Computed values

## hexagonal close-packed magnesium, (0001) plane strained biaxially by +1%
DFT-r2SCAN results
intrinsic resistivity at 300 K: 4.3 μΩ·cm
measured: unstrained Mg (P63/mmc): resistivity 4.5 μΩ cm (298 K, 99.8% Mg)

## shandite-type Ni3Sn2S2 in R-3m, +0.75% biaxial strain in the (0001) plane
DFT-PBEsol results
intrinsic resistivity at 300 K: 45.2 μΩ·cm
measured: unstrained Ni3Sn2S2 (R-3m): resistivity 40 μΩ cm (polycrystal, 98% dense, 300 K, Linseis LSR3-800)

## Y-Ti-Ga compound YTiGa in No. 129
DFT-PBEsol results
intrinsic resistivity at 300 K: 94.9 μΩ·cm

## CrB-type VB in Cmcm
DFT-PBEsol results
intrinsic resistivity at 300 K: 9.1 μΩ·cm
measured: resistivity 35 μΩ cm (CrB type)

## body-centered tetragonal indium, (110) plane strained biaxially by +1.5%
DFT-PBEsol results
remark: doubtful
intrinsic resistivity at 300 K: 7.5 μΩ·cm
measured: unstrained In (I4/mmm): resistivity 8.8 μΩ cm (295 K, as compiled by Gall)

## rock salt lanthanum monosulfide in No. 225, (001) plane strained biaxially by -1.6%
DFT-PBEsol results
intrinsic resistivity at 300 K: 13.2 μΩ·cm
measured: unstrained LaS (cubic, Fm-3m): resistivity 25 μΩ cm

## titanium vanadium germanide (TiVGe2) in No. 123
DFT-r2SCAN results
intrinsic resistivity at 300 K: 91.2 μΩ·cm

## Ta2WCN2 in No. 156
DFT-PBEsol results
remark: doubtful
intrinsic resistivity at 300 K: 31.7 μΩ·cm

## CaF2-type PtGa2, under an applied pressure of 4 GPa
DFT-PBEsol results
intrinsic resistivity at 300 K: 10.8 μΩ·cm
measured: PtGa2 (Fm-3m) at ambient pressure: resistivity 19.05 μΩ cm (single crystal, 293 K, four-probe)

## titanium molybdenum carbide (TiMoC) in No. 109
DFT-PBEsol results
intrinsic resistivity at 300 K: 74.0 μΩ·cm

## Hf2Au in I4/mmm
DFT-PBEsol results
intrinsic resistivity at 300 K: 27.3 μΩ·cm

## titanium zirconium vanadium carbide (TiZrVC2) in No. 160, at the lattice parameters of TiTaVC2
DFT-PBEsol results
intrinsic resistivity at 300 K: 24.5 μΩ·cm

## gamma-molybdenum monocarbide in No. 187, -0.75% axial strain in the [11-20] direction
DFT-PBEsol results
intrinsic resistivity at 300 K: 7.6 μΩ·cm
measured: unstrained MoC (hexagonal): resistivity 50 μΩ cm

## Nb-Co-Al compound NbCo2Al in No. 123
DFT-PBEsol results
intrinsic resistivity at 300 K: 21.1 μΩ·cm

## anti-NiAs-type niobium nitride, (0001) plane strained biaxially by +1%
DFT-PBEsol results
intrinsic resistivity at 300 K: 15.0 μΩ·cm
measured: unstrained NbN (fcc, Fm-3m): resistivity 78 μΩ cm

## Hf-Al compound Hf2Al in No. 140
DFT-PBEsol results
intrinsic resistivity at 300 K: 51.9 μΩ·cm

## hcp hafnium in No. 194
DFT-r2SCAN results
intrinsic resistivity at 300 K: 27.3 μΩ·cm
measured: resistivity 33.7 μΩ cm (hcp, 298 K, commercially pure, 0.2-3% Zr)

## Li5Cd2 in R-3m
DFT-PBEsol results
intrinsic resistivity at 300 K: 16.3 μΩ·cm

## zirconium tantalum carbide (ZrTa2C3) in No. 164
DFT-PBEsol results
intrinsic resistivity at 300 K: 17.1 μΩ·cm

## rock-salt TaC in Fm-3m
DFT-r2SCAN results
intrinsic resistivity at 300 K: 19.8 μΩ·cm
measured: resistivity 30 μΩ cm (fcc, pyrolytic deposit)

## CsCl-type PdCu
DFT-PBEsol results
intrinsic resistivity at 300 K: 4.4 μΩ·cm
measured: resistivity 5.48 μΩ cm (polycrystal, 295 K, resistometry)

## Pt-Al compound Pt2Al3 in No. 164, under an applied pressure of 20 GPa
DFT-PBEsol results
intrinsic resistivity at 300 K: 4.8 μΩ·cm

## body-centered cubic lithium, (001) plane strained biaxially by -4.5%
DFT-r2SCAN results
intrinsic resistivity at 300 K: 9.6 μΩ·cm
measured: unstrained Li (Im-3m): resistivity 8.55 μΩ cm (DC)

## SrAl2 in Fd-3m, on the lattice of SrRh2
DFT-PBEsol results
intrinsic resistivity at 300 K: 13.1 μΩ·cm

## hexagonal ReB2 in P63/mmc
DFT-r2SCAN results
intrinsic resistivity at 300 K: 6.1 μΩ·cm

## tantalum niobium silicide (TaNbSi) in No. 156
DFT-r2SCAN results
intrinsic resistivity at 300 K: 21.3 μΩ·cm

## Ta-Nb compound TaNb2 in No. 139, at the lattice parameters of TaMo2
DFT-PBEsol results
intrinsic resistivity at 300 K: 13.3 μΩ·cm

## rock salt scandium arsenide, (001) plane strained biaxially by -1.2%
DFT-PBEsol results
intrinsic resistivity at 300 K: 13.2 μΩ·cm
measured: unstrained ScAs (Fm-3m): resistivity 219 μΩ cm (powder, 300 K, four-lead)

## gamma-vanadium dihydride in No. 225
DFT-PBEsol results
intrinsic resistivity at 300 K: 12.0 μΩ·cm

## rock-salt TiN in Fm-3m, at 4.5 GPa
DFT-PBEsol results
intrinsic resistivity at 300 K: 13.2 μΩ·cm
measured: TiN (face-centred cubic, Fm-3m) at ambient pressure: resistivity 25 μΩ cm (298 K)

## lutetium (Lu) in No. 194, +1% axial strain in the [0001] direction
DFT-r2SCAN results
intrinsic resistivity at 300 K: 55.4 μΩ·cm
measured: unstrained Lu (hcp, P63/mmc): resistivity 58.2 μΩ cm (298 K)

## B2 TiRu
DFT-r2SCAN results
intrinsic resistivity at 300 K: 5.3 μΩ·cm